ZrSn2 in No. 140, keeping the NbSn2 lattice | r²SCAN | computed band gap 0.0 eV
AgAuCdSiS4 in No. 82 | AK13 | computed band gap 1.9 eV
ordered Hf1.5Ti0.5Pd in No. 99, -2.4% (001) biaxial strain, out-of-plane dimension fixed | HSE12s | computed band gap 0.0 eV
In4GeS3 in I4/mmm, +2% uniaxial strain along [100], other dimensions held | HSE12 | computed band gap 0.0 eV
LaRu2Ga2B in No. 123 | PBEsol+DMFT | computed band gap 0.0 eV
Na2TlPS4 in No. 121 | DD-r2SCANH | computed band gap 4.4 eV
ordered SrLaAgSe1.5S1.5 in No. 8 | PBEsol | computed band gap 1.1 eV
ordered HfZrGe0.5Si0.5 in No. 5 | PBEsol | computed band gap 0.0 eV
orthorhombic perovskite strontium zirconium oxide in No. 62, shear strain of +6.75% between the [010] and [100] directions | HSE06 | computed band gap 5.1 eV
TiTa2Al4 in No. 139 | HSE06 | computed band gap 0.0 eV
ordered CdS0.75Te0.25 in No. 6 | DSH | computed band gap 1.7 eV
bismuth oxyselenide in No. 139 | HSE06 | computed band gap 1.1 eV
PbHg2ZnS4 in No. 121 | r²SCAN | computed band gap 0.9 eV
ordered Cd0.25Zn0.75Se0.75Te0.25 in No. 8, uniaxial [001] strain of +3% | rev-vdW-DF2 (remark: doubtful: the gap is so narrow that the bands may be crossed or inverted) | computed band gap 0.1 eV
Au2AsPSe8 in No. 1 | optB88-vdW | computed band gap 0.7 eV
Sc2S in No. 129, +1.5% (100) biaxial strain, out-of-plane dimension fixed | r2SCAN-L | computed band gap 0.0 eV
ordered Sn0.375Si0.625 in No. 121 | HSE12 | computed band gap 1.2 eV
Na2Pd3 in C2/m | PBEsol | computed band gap 0.0 eV
Y2PtZn in P4/mmm | rMS-RPBEl | computed band gap 0.0 eV
CaNiGe in No. 129 | HSE06 | computed band gap 0.0 eV
MgCd2SeTe2 in Imm2 | optB88-vdW | computed band gap 1.0 eV
KTe in Pbam, -2.4% biaxial strain in the (001) plane, other dimensions held | DD-PBE0 | computed band gap 1.7 eV
CaHgBr2 in No. 166 | LDA | computed band gap 3.1 eV
HfCr5Ga2 in P-4m2 | SCAN | computed band gap 0.0 eV
ordered ZnS0.5Se0.5 in No. 26 | PBEsol | computed band gap 1.6 eV
Au3Ag2In in No. 187 | HSE06 | computed band gap 0.0 eV
Sn4PbS2Se3 in No. 44 | LDA | computed band gap 0.0 eV
beta-strontium dibromide | HSE06+D3 | computed band gap 5.4 eV
Ag2HgCl2Br2 in C2, +3.38% shear strain between [001] and [010] | evGW@r2SCAN | computed band gap 3.6 eV
Zn2Y2Cu2As3P in Cm, -2% biaxial strain in the (001) plane | HSE06 | computed band gap 0.2 eV
orthorhombic lanthanum scandium oxide in No. 62, +1.6% (001) biaxial strain, out-of-plane dimension fixed | HSE06 | computed band gap 5.8 eV [experimental value: unstrained LaScO3 (Pnma): band gap 6.0 eV (onset of optical conductivity)]
titanium monoarsenide in No. 194, at 7.5 GPa | HSE06 | computed band gap 0.0 eV